First-principles data

| Crystal | Space group | Case | Functional | Result | experiment |
|---|---|---|---|---|---|
| BaSiN2 | I-42d | - | AFQMC | E_coh per atom 5.329 eV per atom | - |
| dry ice (carbon dioxide) | - | under 6 GPa pressure | r²SCAN+D3(BJ) | V/N 10.9 Å3/atom | CO2 (Pa-3) at ambient pressure: volume 14.82 Å³/atom (150 K, diffraction) |
| Ti2AlC MAX phase | P63/mmc | - | LDA | DOS within ~0.2 eV of E_F 0.331 states/eV per atom | - |
| Bi3SbS4Br4 | P1 | - | r²SCAN+D3(BJ) | effective mass of electrons 0.32 m0 | - |